Cd6SSe2Te3 (P3m1) was studied in PET-OMat-S (machine-learned potential), where its atomic volume equals 32.4 A^3/atom.
alpha-MnSO4 (spins alternating (001) planes) was studied in mBJ, where its largest local magnetic moment (spin contribution) equals 4.632 Bohr magnetons. In experiments on MnSO4 (Cmcm), the ordered moment is 4.8 μB (for Mn, 4.2 K, neutron powder diffraction).
Nb2AsP (Imm2, no. 44) (+0.5% uniaxial strain along [100]) was studied in TPSS (remark: doubtful), where its DOS near E_F (about ±0.2 eV) equals 0.174 states/eV per atom.
Within SevenNet-l3i5+D3(BJ) (machine-learned potential), SnZnO2 (P4mm, no. 99) (remark: without LO-TO splitting) is found to have a highest-frequency Γ mode without LO–TO splitting of 579 cm-1.
HfMo5CN5 (P3m1, no. 156) was studied in DFT-PBE, where its unit-cell edge length a equals 2.903 Å, its c-axis lattice parameter equals 17.18 Å, its mass per unit volume equals 9.805 g/cc, its mean nearest-neighbour distance equals 2.191 Å, its smallest first-neighbour distance of molybdenum equals 2.176 Å and its distance from molybdenum to the furthest atom in its first coordination sphere equals 2.223 Å.
Within DFT (LDA), alpha-GeS is found to have a formation energy per atom of -0.38 eV per atom. Measurements on it find a formation enthalpy of -69 kJ/mol (298 K).
Within GW (G0W0 from PBE), anatase-type ZrO2 (I41/amd) (-1.5% biaxial strain in the (001) plane) is found to have a theoretical E_g (direct) of 6.080 eV. When unstrained ZrO2 (monoclinic, P21/c) is measured, the smallest direct gap is 5.3 eV (electron energy loss spectroscopy).
Ni2InAs (Pmn21, no. 31) was studied in PET-OMat-S (machine-learned potential), where its formation energy per atom equals -0.22 eV per atom.
BaCdBiF (P4/nmm, no. 129) (+2% uniaxial strain along [001]) was studied in DFT-PBEsol, where its theoretical energy band gap equals 0.21 eV.
Within DFT-PBE, BaHg (Pm-3m, no. 221) (+1% biaxial strain in the (001) plane) (remark: without LO-TO splitting) is found to have a highest-frequency Γ mode without LO–TO splitting of 65 cm-1.
Within DFT-r2SCAN, Cs2LiCoF6 (R-3m, no. 166) is found to have a net spin moment of 0.40 μ_B/atom.
Within DFT-PBEsol, NdB6 (Pm-3m) is found to have a K_0 of 168 GPa. Experiment gives it a bulk modulus of 205 GPa (200 K, from elastic constants).
Within DFT-r2SCAN, Sc2AlAs3 (P-6m2, no. 187) (remark: doubtful: it includes the strain energy of another functional's geometry) is found to have a formation energy per atom of -1.02 eV per atom.
SrAl3Ga (Cccm, no. 66) was studied in PBE+D3(BJ) (remark: doubtful: it includes the strain energy of another functional's geometry), where its formation energy per atom equals -0.26 eV per atom.
Within DFT-r2SCAN, VRh2Sn (I4/mmm, no. 139) (+1% biaxial strain in the (001) plane, other dimensions held) is found to have a mean nearest-neighbour distance of 2.750 Å, a smallest first-neighbour distance of tin of 2.750 Å and a distance from tin to the furthest atom in its first coordination sphere of 2.936 Å.
Within BLYP, half-Heusler YNiBi is found to have a modulus of rigidity (Hill average) of 42.72 GPa, a Hill-averaged Young's modulus of 108.5 GPa, an elastic stiffness c11 of 153.0 GPa, an elastic stiffness c12 of 41.55 GPa and an elastic stiffness c44 of 35.73 GPa.
PbFeCO2 (P4/mmm, no. 123) was studied in LAK, where its net spin moment equals 0.38 μ_B/atom.
Within PET-MAD-S 1.6 (machine-learned potential), InPS2 (P-6m2, no. 187) is found to have an atomic volume of 20.4 A^3/atom.
Within DFT-PBEsol, antiperovskite Cr3GaN (-2.4% biaxial strain in the (001) plane) is found to have an atomic volume of 10.4 A^3/atom.
Within DFT (LDA), HfPtS4 (C2/m, no. 12) is found to have a theoretical E_g (direct) of 0.612 eV.
Within GFN1-xTB (tight binding), NbW3S4Se4 (Pm, no. 6) (-1.5% uniaxial strain along [010]) is found to have a DOS near E_F (about ±0.4 eV) of 0.311 states/eV per atom, a strain energy of 1.921 meV atom⁻¹ and a uniaxial stress (+ tensile, − compressive) of -2.290 GPa.
Within SevenNet-l3i5 (machine-learned potential), PbSbS2Br (C2/m, no. 12) (+2% uniaxial strain along [100]) is found to have a strain energy of 1.038 meV atom⁻¹ and a uniaxial stress (+ tensile, − compressive) of 0.545 GPa.
In6WO12 (R-3, no. 148) (-0.5% uniaxial strain along [1-100]) was studied in DFT-PBEsol, where its strain energy equals 0.166 meV atom⁻¹ and its uniaxial stress (+ tensile, − compressive) equals -0.746 GPa.
Within PBE+D3(BJ), Nb2Mo2S5Se3 (P3m1, no. 156) (+2.4% biaxial strain in the (0001) plane) is found to have an atomic volume of 19.6 A^3/atom.
Within RPBE+D3, CdZnSi2O6 (R3, no. 146) is found to have a formation energy per atom of -2.04 eV per atom.
Ni2PdSn (Fm-3m, no. 225) was studied in optB88-vdW, where its DOS near E_F (about ±0.2 eV) equals 0.633 states/eV per atom and its ⟨v_F⟩ equals 5.365 10⁵ m/s.
Within DFT (LDA), TiSi2O6 (C222, no. 21) (on the lattice of GeSi2O6) is found to have a theoretical E_g (direct) of 4.624 eV.
Within LAK, Cs3PtO2 (P42/mnm, no. 136) (remark: doubtful: it includes the strain energy of another functional's geometry) is found to have a formation energy per atom of -1.18 eV per atom.
Within MACE-MPA-0 (machine-learned potential), SnWS4 (Imma, no. 74) is found to have a K_0 of 36 GPa.
Mg3ZnO4 (Pm-3m, no. 221) was studied in DFT-PBE, where its unit-cell edge length a equals 4.273 Å, its mass per unit volume equals 4.306 g/cc, its mean nearest-neighbour distance equals 2.136 Å, its smallest first-neighbour distance of magnesium equals 2.136 Å and its distance from magnesium to the furthest atom in its first coordination sphere equals 2.136 Å.
body-centered cubic Ni (at 10 GPa) was studied in DFT (LDA), where its atomic volume equals 9.7 A^3/atom. In the lab, Ni (Fm-3m) at ambient pressure shows a volume of 10.94 Å³/atom (293 K, diffraction).
SnGeO4 (Cmmm, no. 65) (-1.2% uniaxial strain along [010]) was studied in PET-OMat-S (machine-learned potential), where its atomic volume equals 11.1 A^3/atom.